{"compound": "gamma-Ca2SiO4", "system": "-4.5% biaxial strain in the (001) plane", "method": "PBEsol", "mean atomic volume [Å3/atom]": 12.9, "measured": "unstrained Ca2SiO4 (Pnma): volume 13.81 Å³/atom (diffraction)"}
{"compound": "ordered In0.6Ga0.4P", "space_group": "R3m, rhombohedral", "method": "LDA", "mean atomic volume [Å3/atom]": 22.8}
{"compound": "AlSb", "space_group": "F-43m, cubic", "method": "PBE+D3(BJ)", "mean atomic volume [Å3/atom]": 29.5, "measured": "volume 28.86 Å³/atom (diffraction)"}
{"compound": "ordered W0.5Mo0.5Co3", "space_group": "P-6m2, hexagonal", "method": "EAM (force field)", "mean atomic volume [Å3/atom]": 12.2}
{"compound": "LuYNi4Si4", "space_group": "C2/m, monoclinic", "system": "+1.5% biaxial strain in the (001) plane", "method": "PBEsol", "mean atomic volume [Å3/atom]": 14.6}
{"compound": "ZrO2", "space_group": "P42/nmc", "method": "PW91", "mean atomic volume [Å3/atom]": 11.5, "measured": "volume 11.13 Å³/atom (diffraction)"}
{"compound": "ordered In0.25Ga0.25Al0.5N", "space_group": "Pm, monoclinic", "system": "+1.5% biaxial strain in the (010) plane", "method": "PBEsol", "mean atomic volume [Å3/atom]": 12.1}
{"compound": "ordered Ga0.5Al0.5P", "space_group": "Ima2, orthorhombic", "method": "PBEsol", "mean atomic volume [Å3/atom]": 20.3}
{"compound": "ZnReN2", "space_group": "P63/mmc, hexagonal", "method": "PBEsol", "mean atomic volume [Å3/atom]": 10.5}
{"compound": "VGe2Sb", "space_group": "R3m, rhombohedral", "system": "-0.8% biaxial strain in the (0001) plane", "method": "PBEsol", "mean atomic volume [Å3/atom]": 19.0}
{"compound": "ordered Si0.5Ge0.5", "space_group": "Imm2, orthorhombic", "method": "PBEsol", "mean atomic volume [Å3/atom]": 21.3}
{"compound": "AuBi3", "space_group": "Fm-3m, cubic", "method": "PBEsol", "mean atomic volume [Å3/atom]": 26.8}